Calculated properties

PBEsol run on orthorhombic Ca4 Mg7 Zn1 (Amm2) finished: V/N = 26.4 Å³ per atom
PBE run on tetragonal Pd1 Se1 (P4_2/m) finished: DOS near E_F (about ±0.4 eV) = 0.215 states/eV per atom
PBEsol run on Sc2ZrNbAg4 (Pmm2) finished: density = 7.951 g/cm3, average nearest-neighbor distance = 2.883 Å, cell length a = 2.995 Å, length of lattice vector b = 4.786 Å, lattice parameter c = 10.28 Å, mean distance d_avg of the 12 nearest atoms from the Zr site = 3.003 Å
PBE run on hexagonal Al9 Ba1 Fe2 (P6/mmm), -1.5% (0001) biaxial strain, out-of-plane dimension fixed finished: average nearest-neighbor distance = 2.515 Å, smallest first-neighbour distance of iron = 2.276 Å, longest center-to-vertex distance in the Fe coordination polyhedron = 2.543 Å
MACE-MPA-0 (machine-learned potential) run on rhombohedral Al4 C5 Hf1 Zr1 (R3m), under uniaxial strain of +0.75% in the [11-20] direction finished: strain energy = 0.609 meV atom⁻¹, longitudinal stress in uniaxial tension (+) or compression (−) = 2.131 GPa
WC run on Mo1 Se4 W1, two-dimensional (2D) nanosheet finished: calculated E_gap = 1.47 eV
WC run on rutile NbO2, under 4 GPa pressure finished: V/N = 11.5 Å³ per atom; vs measured: NbO2 (I41/a) at ambient pressure: volume = 11.72 Å³/atom (diffraction)
PBE run on tetragonal H5 Ti4 (P-42m) finished: DOS near E_F (about ±0.2 eV) = 0.577 states/eV per atom